Computed values

Crystal, Symmetry, System, Theory, Remark, Result, measured
Ga2TeSe, P-6m2, -, r2SCAN+D3(BJ), -, hole effective mass m_h* harmonically averaged over directions 0.173 m_0, -
Li₃IrN, Pm-3m, -, GGA-PBEsol, -, ρ 6.918 g cm⁻³; avg. NN distance r_NN 2.053 Å; a 3.791 Å; mean distance between the lithium site and the 2 closest atoms 1.896 Å, -
CrSr₃O₅, I4/mcm, -, r2SCAN meta-GGA, -, "computed lowest unoccupied minus highest occupied band energy on the Brillouin-zone sampling grid (can exceed the band gap, 0 if smaller than 0.1 eV) 1.32 eV", -
Zn₅S₃Se₂, Cm, under uniaxial strain of +2% in the [001] direction, r2SCAN meta-GGA, -, mean atomic volume 21.0 Å3/atom, -
alpha-MoO₃, Pnma, -, GGA-PBEsol, doubtful: it includes the strain energy of another functional's geometry, E_f -1.94 eV atom⁻¹, "formation enthalpy = -745.3 kJ/mol (298 K, Kubaschewski thermochemical tables)"
NbWO₄, P-42₁m, -, GGA-PBE, -, E_f -2.21 eV atom⁻¹, -
LaSi, Cmcm, -, r2SCAN+D4, doubtful: it includes the strain energy of another functional's geometry, E_f -0.81 eV atom⁻¹, LaSi (Pnma): formation enthalpy = -130 kJ/mol (298 K)
AgMo, Cmmm, under uniaxial strain of +1.5% in the [100] direction, GGA-PBE, -, average DOS within approximately ±0.2 eV of the Fermi level 0.687 states/eV per atom; Fermi velocity averaged over the Fermi surface 5.646 10⁵ m/s, -
NaK₂AsCl₆, Fm-3m, at 4 GPa, GGA-PBEsol, -, mean atomic volume 23.8 Å3/atom, -
Mo₃TiS₄Se₄, Pmm2, (010) plane strained biaxially by +3%, rev-vdW-DF2, "doubtful: the average over energy may be far from the value at the Fermi level itself, and can even change the other way", average DOS within approximately ±0.4 eV of the Fermi level 0.356 states/eV per atom, -
Sn₃ZrSe₈, P-3m1, under uniaxial strain of -1.5% in the [1-100] direction, r2SCAN0, -, computed bandgap energy 1.35 eV, -
Zn₅Hg₂S₆Te, R3m, (0001) plane strained biaxially by -1%, Stillinger-Weber (force field), -, strain energy per atom 2.468 meV atom⁻¹; average in-plane stress (σ_xx + σ_yy)/2 (tensile > 0) -1.762 GPa, -